HSE06 run on CsKAuAs in Ama2, fixed RbKAuAs cell finished: mean distance to the nearest neighbour = 2.976 Å, mean distance from the Cs site to its 15 nearest neighbours = 3.815 Å
mBEEF run on AgMnO2 in C2/m, -1% biaxial strain in the (100) plane (remark: not the ground state) finished: largest spin moment on one atom = 3.727 μB
BEEF-vdW run on Na3AuO in Pm-3m, biaxially strained by +1% in the (001) plane finished: volume = 20 Å³ per atom
PBEsol run on LiCeS2 in R-3m finished: density of states within about 0.4 eV of the Fermi level = 1.620 states/eV per atom, spin polarisation near the Fermi level = 80.67 %, highest zone-centre vibration of the computed cell = 262.6 cm⁻¹, largest spin moment on one atom = 0.852 μB
r2SCAN run on chalcopyrite AgGaTe2 finished: calculated band gap = 0.7 eV [experimental value: band gap 1.32 eV (chalcopyrite, direct)]
MS-B86bl run on NbW4 in I4/mmm finished: density of states within about 0.2 eV of the Fermi level = 0.333 states/eV per atom
SevenNet-l3i5 (machine-learned potential) run on ordered AgInSe1.5Te0.5 in C2 finished: volume = 30 Å³ per atom
HSE06 run on Cu2OSe in I-42d finished: calculated band gap = 0.0 eV
PET-OMAD-S (machine-learned potential) run on Zr2Pt2GaSb in I-42d, +2.4% uniaxial strain along [110] finished: volume = 21 Å³ per atom
vdW-DF-cx run on Ag3BiTe4 in I-42m finished: lowest optical phonon at the zone centre (negative if imaginary) = 21.17 cm⁻¹
vdW-DF3-opt2 run on WSi in P213 finished: volume = 15 Å³ per atom
PBEsol run on Sc4GeO8 in C2/m, fixed Ga4GeO8 cell finished: lowest optical phonon at the zone centre (negative if imaginary) = 123.4 cm⁻¹, mean electronic relative permittivity = 4.530, long-wavelength refractive index (mean over directions) = 2.128
MACE-MPA-0 (machine-learned potential) run on ordered Cs0.4K0.6Cl0.2I0.8 in Immm finished: bulk modulus = 10 GPa
r2SCAN run on ordered Zr0.5Hf0.5Zn2 in F-43m, fixed ZrTiZn4 cell finished: density of states within about 0.2 eV of the Fermi level = 1.136 states/eV per atom
r2SCAN run on CsBiS2 in R-3m finished: hole mass (harmonic mean over directions) = 0.849 m_e
r2SCAN run on SrO2 in Pna21 finished: volume = 15 Å³ per atom [experimental value: SrO2 (I4/mmm): volume 13.76 Å³/atom (diffraction)]
PET-OMAD-S (machine-learned potential) run on In6ZnGeN8 in P-42m finished: energy of formation = 0.0 eV per atom
LDA run on LaMn2Si2 in I4/mmm (remark: doubtful: it includes the strain energy of another functional's geometry) finished: energy of formation = -0.5 eV per atom
PET-MAD-S 1.6+D3(BJ) (machine-learned potential) run on ordered LaTe0.25Se0.75At in Cm (remark: without LO-TO splitting) finished: top optical phonon = 187 cm⁻¹
SCAN run on Ni3PdIn8 in Pm-3m (remark: doubtful: it includes the strain energy of another functional's geometry) finished: energy of formation = -0.3 eV per atom
HSE06 run on Pd2P4S11O in P2 finished: volume = 22 Å³ per atom
r2SCAN run on BaTeBr in Immm finished: calculated band gap = 0.7 eV
PBEsol run on Ge4PbC3 in P3m1 finished: bulk modulus = 99 GPa
r2SCAN run on CdAgZn in P-6m2 finished: lowest optical phonon at the zone centre (negative if imaginary) = 13.53 cm⁻¹
HSE06 run on HfFeGa5 in P4/mmm, -1.2% uniaxial deformation along [100] finished: calculated band gap = 0.0 eV
PBEsol run on ordered SrS0.75Se0.25 in Pm-3m (remark: without LO-TO splitting) finished: top optical phonon = 200 cm⁻¹
PBEsol run on double perovskite Sr2AlTaO6 finished: lowest optical phonon at the zone centre (negative if imaginary) = -49.00 cm⁻¹, mean electronic relative permittivity = 4.386, long-wavelength refractive index (mean over directions) = 2.094, birefringence (extraordinary less ordinary index) = 0.000
LDA run on La2BiSb in P4/mmm finished: density of states within about 0.2 eV of the Fermi level = 0.139 states/eV per atom
PBEsol run on Sc2TiO5 in Cmc21 finished: lowest optical phonon at the zone centre (negative if imaginary) = 43.74 cm⁻¹
PET-OMAD-S (machine-learned potential) run on Ag2CdSiSTe3 in Cm finished: energy of formation = -0.2 eV per atom
MS2 run on Ga3Al2P3As2 in Imm2 (remark: doubtful) finished: mean electron mass = 0.31 electron masses
r2SCAN run on NaBaSF in P4/nmm finished: volume = 23 Å³ per atom